Calculated properties

Q: What does DFT-HSE06 give for Fr5HCl4 [I4/m]?
A: The calculated Eg (direct) is 4.090 eV.

Q: What does r²SCAN+D3(BJ)-ATM give for yttrium niobate [F-43m] (remark: without LO-TO splitting)?
A: The highest phonon wavenumber at q = 0 (without LO–TO splitting) is 961 cm⁻¹.
When YNbO4 (M fergusonite (monoclinic), C2/c) is measured, the highest zone-centre phonon is 832 cm⁻¹ (Raman-active modes only, Raman spectroscopy).

Task: estimate the DFT-PBEsol result for Ga2ZnCuLa [I-4m2].
Answer: formation energy per atom -0.49 eV atom⁻¹

Task: estimate the HISS+SOC result for AuSrSi3 [I4mm].
Answer: calculated electronic band gap 0.00 eV
When it is measured, the band gap is 0 eV (a metal, no gap).

Task: estimate the MS2 result for Sc4SrBaS4Se4 [C222].
Answer: direction-averaged hole mass mh (harmonic mean) 1.649 m₀

Q: What does r²SCANh give for hafnium disulfide [R-3m]?
A: The calculated Eg (direct) is 2.934 eV.

Task: estimate the DFT-PBEsol result for InAu2Y3 [P4/mmm].
Answer: cell volume per atom 23.4 A^3/atom

Task: estimate the DFT-PBEsol result for CaCo2SiSb [I4mm].
Answer: bulk modulus K 101 GPa